Task: estimate the PBEsol result for zinc-blende BP (space group F-43m) (-2.4% uniaxial strain along [111]).
Answer: volume 11 Å³/atom
In the lab, unstrained BP (F-43m) shows a volume of 11.77 Å³/atom (diffraction).

Task: estimate the PBEsol result for B2 CoAl (space group Pm-3m) (-0.8% biaxial strain in the (001) plane).
Answer: density 6.397 g/cm³, mean distance to the nearest neighbour 2.438 Å, shortest distance from Al to its first shell of neighbours 2.438 Å, longest distance from Al to its first shell of neighbours 2.438 Å and strain normal to the (001) plane 0.762 %
In experiments on unstrained CoAl (B2, Pm-3m), the density is 6.14 g/cm³ (from lattice parameters).